crystal & space group & system & theory & result & measured \\
\hline
Cd3Zr intermetallic & P4/mmm & - & r2SCAN & density 8.438 g/cm^3; average nearest-neighbor distance 3.048 angstrom; unit-cell edge length a 3.184 angstrom; c-axis lattice parameter 8.319 angstrom; average distance from the Cd site to its 12 nearest neighbors 3.097 angstrom & a = 4.415, c = 4.307 Å (diffraction) \\
barium titanium nitride BaTiN2 & I-42d & at 10 GPa & PET-MAD-S 1.6 (machine-learned potential) & average volume per atom 15.6 A^3/atom & - \\